Computed values

hexagonal WO$_3$ [P6/mmm], under +3.38% shear between [1$\bar{1}$00] and [0001] by GW (G0W0 from PBEsol) → computed bandgap energy 1.33 eV [observed: WO3 (hexagonal, P6/mmm): band gap 2.74 eV (nanostructure, UV-vis diffuse reflectance)]
C8H20AsLiO4 [C2/c], at 9 GPa by r2SCAN+rVV10 → computed bandgap energy 0.30 eV
Gd$_2$MoO$_2$ [I4/mmm], +2% strain along [001], no Poisson relaxation by HSE06 → computed bandgap energy 0.00 eV
Mg$_2$Ge$_5$ZnO$_8$ [P4mm], under 0.5 GPa pressure by HSE06 → computed bandgap energy 1.29 eV